Calculated properties

When BaAl(BO3)F2 [P63/m] is calculated with HSE06, the calculated least direct gap is 8.52 eV. As measured, BaAl(BO3)F2 (P-62c) has an optical gap of 7.52 eV (UV absorption edge).

When Na₂Mn₃S₄ [I-42m, #121] is calculated with r2SCAN, the calculated least direct gap is 2.56 eV.

We ran r2SCAN+U on FeTcO₃ [Pnma, #62] and found that its calculated least direct gap is 1.00 eV.

When BaAgSb [P63/mmc] is calculated with r2SCAN, the calculated least direct gap is 0.76 eV.

When Ge₃N₄ [I-43d, #220] is calculated with HSE06, the calculated least direct gap is 3.46 eV.

When Lu₂IrO₅ [C2/m, #12] is calculated with r2SCAN, the calculated least direct gap is 0.28 eV.

When LuCu₃BeS₄ [Pc, #7] is calculated with HSE06, the calculated least direct gap is 2.67 eV, the density is 5.38 g/cm³ and the energy above competing phases is 86 meV/atom.

We ran r2SCANh on Ruddlesden-Popper Sr₂TiO₄ [I4/mmm, #139] and found that its calculated least direct gap is 3.46 eV, its calculated band gap with spin-orbit coupling is 3.29 eV, its density is 5.05 g/cm³ and its energy above competing phases is -11 meV/atom. Experiment gives it a band gap of 3.52 eV (powder, 295 K, diffuse reflectance) and a density of 4.7 g/cm³.

When rock-salt RbI [Fm-3m] is calculated with HSEsol, the calculated least direct gap is 4.79 eV, the calculated band gap with spin-orbit coupling is 4.45 eV, the density is 3.62 g/cm³ and the energy above competing phases is -277 meV/atom. Experimentally, RbI (Fm-3m) has an optical gap of 5.7 eV (lowest absorption peak), a band gap of 6.15 eV (NaCl structure) and a density of 3.55 g/cm³ (cubic, 298 K).

When InN [F-43m, #216] is calculated with HSE06, the calculated least direct gap is 0.50 eV. Experiment gives it a band gap of 0.61 eV (zincblende, direct).

We ran r2SCAN on Sr2CaIrO6 [P21/c] and found that its calculated least direct gap is 0.78 eV.

We ran PBE on Hf₆O₉N₂ [P1, #1] and found that its calculated least direct gap is 3.47 eV.

We ran r2SCAN on NiMn₂Cr₂Se₆ [P-31c, #163] and found that its calculated least direct gap is 0.50 eV.

We ran HSE06 on PbHgO₂ [R-3m, #166] and found that its calculated least direct gap is 2.71 eV.

When Cs₂Mg₃SiAs₄ [C222, #21] is calculated with HSE06, the calculated least direct gap is 1.90 eV.

When Ag2PbGeS4 [Pmn21] is calculated with HSE06, the calculated least direct gap is 2.62 eV. Experimentally, Ag2PbGeS4 (orthorhombic, Ama2) has a band gap of 1.68 eV.

When W₃O₂Cl₁₄ [P-1, #2] is calculated with r2SCAN+D4, the calculated least direct gap is 1.97 eV.

When Mg2CdZn2Te5 [I-4m2] is calculated with HSEsol, the calculated least direct gap is 2.26 eV, the density is 4.96 g/cm³ and the energy above competing phases is 13 meV/atom.

We ran HSE06 on Tl2HfO2F2 [P-3m1] and found that its calculated least direct gap is 2.63 eV, its density is 8.77 g/cm³ and its energy above competing phases is 270 meV/atom.

We ran r2SCAN on K₂PdTeO₅ [Imma, #74] and found that its calculated least direct gap is 0.92 eV.

When RbMn₄P₃ [P4/mmm, #123] is calculated with r2SCAN+rVV10, the calculated least direct gap is 0.48 eV.

We ran HSE06 on SrCdHf2O6 [Pmc21] and found that its calculated least direct gap is 4.70 eV.

When Be₂NCl [I-42d, #122] is calculated with HSE06, the calculated least direct gap is 4.53 eV.

We ran HSE06 on NaAgI₂ [P3m1, #156] and found that its calculated least direct gap is 3.16 eV.